Simulation summary

Calculations on Al4Sb2AsP (P-42m) with PBE yield a density of 3.655 g/cm³, a mean distance to the nearest neighbour of 2.509 Å, a lattice constant a of 5.917 Å, a lattice constant c of 5.934 Å and a mean distance from the Al site to its 4 nearest neighbours of 2.567 Å.
Calculations on a sheet of As2Se3 with HSE06@PBE yield an electron affinity of 3.47 eV.
With PBE, we obtain for SrCaCu2Se4 (P4/mmm) a volume of 24.4 Å³/atom.
Calculations on PbSiAs2 (R3m) with vdW-DF-C09 yield a volume of 28.9 Å³/atom.
Calculations on MgZnGe2O6 (R3) with mBJ yield a mean electron mass of 0.38 m_e.
With LDA, we obtain for indium monosulfide (P63/mmc) (starting from the wurtzite structure) a density of states at the Fermi level of 0.533 states/eV per atom and a mean Fermi velocity of 5.526 10⁵ m/s.
With PBEsol, we obtain for Hf4TiN5 (I4/mmm) (+1% biaxial strain in the (001) plane) a density of states within about 0.2 eV of the Fermi level of 0.353 states/eV per atom, an energy relative to the unstrained cell of 4.416 meV/atom and a mean in-plane stress, positive in tension of 6.451 GPa.
Calculations on Sn5C3 (Cm) with optB88-vdW yield a volume of 21.6 Å³/atom.
Calculations on spinel manganese chromite with PBEsol yield a largest spin moment on one atom of 3.711 μB.
Calculations on BiSbTe3 (Cm) with PET-OMAD-S+D3(BJ) (machine-learned potential) yield a volume of 30.5 Å³/atom.
Calculations on PbGeCSe (R3m) with rev-vdW-DF2 yield a volume of 20.0 Å³/atom.
Calculations on Ga2Al3SbAs4 (I-4m2) with PET-OMat-S (machine-learned potential) yield a lowest optical phonon at the zone centre (negative if imaginary) of 55.51 cm⁻¹.
With PBE, we obtain for KMgLaWO6 (F-43m) a volume of 12.6 Å³/atom.
With r2SCAN, we obtain for ordered W0.5Mo0.5Se2 (P-6m2) (remark: doubtful: it includes the strain energy of another functional's geometry) an energy of formation of -0.67 eV/atom.
Calculations on ordered AlP0.75As0.25 (Amm2) ([010] axis strained uniaxially by -1.2%) with PBEsol yield a mean electron mass of 0.30 m_e.
With PET-OMat-S (machine-learned potential), we obtain for Mn3Fe3GaBi (P-6m2) ([0001] axis strained uniaxially by -3%) a volume of 13.4 Å³/atom.
With PBE, we obtain for orthorhombic chrome carbide a density of states within about 0.4 eV of the Fermi level of 0.712 states/eV per atom.
Calculations on ordered Cd0.5Hg0.5Se (P-4m2) with LAK (remark: doubtful: it includes the strain energy of another functional's geometry) yield an energy of formation of -0.42 eV/atom.
With r2SCAN, we obtain for Li7Cr5O12 (C2/m) a calculated gap between filled and empty bands at the mesh's k-points, which can be wider than the band gap (0 if under 0.1 eV) of 0.00 eV.
Calculations on α-lithium aluminate (R-3m) ((0001) plane strained biaxially by +1.2%) with rSCAN yield an energy relative to the unstrained cell of 3.290 meV/atom and a mean in-plane stress, positive in tension of 6.064 GPa.
With r2SCAN+rVV10, we obtain for a two-dimensional structure of WVTe4 a density of states within about 0.2 eV of the Fermi level of 0.425 states/eV per atom.
With PBE, we obtain for defect chalcopyrite mercury thiogallate a static permittivity of 12.3.
Calculations on LiAu6Cd (P4/mmm) with PBEsol yield a lattice constant a of 4.056 Å, a lattice constant c of 8.104 Å, a density of 16.21 g/cm³ and a mean distance to the nearest neighbour of 2.828 Å.
With LDA, we obtain for a two-dimensional structure of titanium diselenide (in the SnSe2 lattice) an electron affinity of 5.55 eV.
Calculations on Na2LiS3 (Amm2) ((001) plane strained biaxially by +1%) with HSE06 yield a calculated band gap of 1.65 eV.
Calculations on magnesium silicon nitride (R3m) ((0001) plane strained biaxially by +1.5%) with PBE yield an energy relative to the unstrained cell of 5.523 meV/atom and a mean in-plane stress, positive in tension of 5.310 GPa.
With PBE, we obtain for ordered Sn0.2Si0.8C (I-4m2) ((100) plane strained biaxially by +1.5%) a mean electron mass of 0.30 m_e.
With r2SCAN, we obtain for RhCu (P3m1) a density of states within about 0.2 eV of the Fermi level of 0.990 states/eV per atom and a mean Fermi velocity of 3.600 10⁵ m/s.
With PBEsol, we obtain for Mg5LaY4 (P4/mmm) ([100] axis strained uniaxially by -0.5%) a calculated band gap of 0.00 eV.
With RPBE+D3, we obtain for Al4SbPS3 (P-6m2) a calculated band gap of 0.00 eV.
With PET-OMat-S (machine-learned potential), we obtain for B2 PtAl (Pm-3m) a volume of 14.8 Å³/atom.
Calculations on zinc oxide (F-43m) with rigid-ion Morse (force field) yield a volume of 11.7 Å³/atom. Measurements on ZnO (P63mc) find a volume of 11.90 Å³/atom (293 K, diffraction).